* CuAlO2 [Pna21]: r²SCAN atomic volume 11.0 A^3/atom [observed: CuAlO2 (R-3m): volume = 10.04 Å³/atom (diffraction)]
* monoclinic Ag2CdGeSeTe3 [Cm]: vdW-DF-C09 atomic volume 30.6 A^3/atom
* tetragonal AuPd2Pt [P4/mmm]: EAM (force field) atomic volume 15.3 A^3/atom
* monoclinic BInN4Sc2 [Pm]: r²SCAN atomic volume 12.4 A^3/atom
* trigonal Hg3SSe2 [P3m1]: r²SCAN atomic volume 28.4 A^3/atom
* tetragonal AuPdSi2Sr [I-4m2], +2.4% uniaxial deformation along [110]: HSE atomic volume 19.3 A^3/atom
* orthorhombic AuCuInPt [F222]: HISS atomic volume 16.0 A^3/atom
* LaPtGe3 [I4mm], -1.5% uniaxial strain along [001]: MACE-MPA-0 (machine-learned potential) atomic volume 20.6 A^3/atom
* hexagonal Ga3Ge2IrMg3 [P-62m]: DFT-LDA atomic volume 17.2 A^3/atom
* rhombohedral BiKS2 [R3m]: r²SCAN atomic volume 27.5 A^3/atom [observed: BiKS2 (R-3m): volume = 27.18 Å³/atom (293 K, diffraction)]
* β-N4Si3 [P63/m], -2.25% uniaxial deformation along [11-20]: DFT-LDA atomic volume 10.1 A^3/atom [observed: unstrained N4Si3 (P63/m): volume = 10.39 Å³/atom (150 K, diffraction)]
* cubic Hf3N4 [I-43d]: PET-MAD-S 1.6 (machine-learned potential) atomic volume 10.8 A^3/atom [observed: volume = 10.75 Å³/atom (diffraction)]
* Rh2CuNi3 [Cmmm]: PET-OMat-S (machine-learned potential) atomic volume 12.2 A^3/atom
* trigonal Ge3S4Te2 [P-3m1]: r2SCAN+rVV10 atomic volume 22.2 A^3/atom
* ZnAlAsS [R3m], -1.2% biaxial strain in the (0001) plane: MACE-MPA-0 (machine-learned potential) atomic volume 21.6 A^3/atom
* tetragonal CSi9 [I-4]: PET-OMAD-S (machine-learned potential) atomic volume 17.5 A^3/atom